Computed values

| formula | space group | system | functional | remark | result | experiment |
|---|---|---|---|---|---|---|
| LiYTi2O6 | #146 | on the lattice of LiScTi2O6 | r²SCAN | - | calculated bandgap energy 3.58 eV | - |
| CsMnBr3 | #194 | -2% biaxial strain in the (0001) plane | r²SCAN | not the ground state | largest atomic spin magnetic moment 4.595 Bohr magnetons; orbital magnetic moment μL of the most magnetic species 0.013 Bohr magnetons; strain energy per atom 3.220 meV atom⁻¹; avg. in-plane stress (+ = tension) -0.822 GPa | unstrained CsMnBr3 (CsNiCl3 type, P63/mmc): ordered moment 3.5 μB (for Mn, 4.5 K) |
| KZnN3O6 | R3 | - | GGA-PBEsol | - | bulk modulus B 35 GPa | - |
| NiZn2Al | #194 | on the lattice of PtZn2Al | r²SCAN | - | mean distance to the closest neighbouring atom 2.527 Å; mean distance d_avg of the 11 nearest atoms from the Ni site 2.671 Å | - |
| Sr2ZrTiO6 | Fm-3m | - | vdW-DF3-opt2 | - | calculated bandgap energy 2.46 eV | - |
| ZrTiFe2Ir2In2 | P-4m2 | - | LDA | doubtful: it includes the strain energy of another functional's geometry | E_f -0.39 eV/atom | - |
| PbCdSe2 | #59 | - | rev-vdW-DF2 | - | mean atomic volume 29.3 Å^3/atom | - |
| NaAlGeSe4 | #82 | - | GGA-PBEsol | - | Debye temperature from elastic constants 179.0 K | - |
| CuAgIrBr6 | #146 | - | r2SCAN+D3(BJ) | - | cell parameter a 6.617 Å; c 17.87 Å; mass per unit volume 6.199 g/cm3; mean distance to the closest neighbouring atom 2.538 Å; shortest Cu–X distance (X in the first shell) 2.613 Å; distance from Cu to its farthest first-shell neighbor 2.628 Å | - |
| Ti3V2 | #166 | - | SOGGA11 | - | mean atomic volume 16.6 Å^3/atom | - |
| ordered In0.5Ga0.5N | #164 | on the lattice of InAlN2 | HSE | - | effective mass of electrons 0.15 m_0 | - |
| BaNiPdP4 | #119 | -1.5% uniaxial strain along [100] | HSE | - | calculated bandgap energy 0.00 eV | - |
| MnWSe4 | P2/c | - | PET-OMat-S (machine-learned potential) | without LO-TO splitting | top zone-centre optical mode 266 cm-1 | - |
| CrFeIr2 | #47 | +2% biaxial strain in the (001) plane | HSE | doubtful: the run may have ended in a false, metastable or unconverged electronic or spin state | magnetic moment 0.97 Bohr magnetons per atom | - |
| Zr3Ti3CN2 | #157 | - | r²SCAN | - | magnetic moment 0.20 Bohr magnetons per atom | - |
| quaternary Heusler CrFeCoGe | #216 | +1.6% biaxial strain in the (001) plane | r2SCAN+rVV10 | - | magnetic moment 0.75 Bohr magnetons per atom | unstrained CrFeCoGe (F-43m): saturation moment per atom 0.75 μB (polycrystal, 5 K, M(H) in a PPMS) |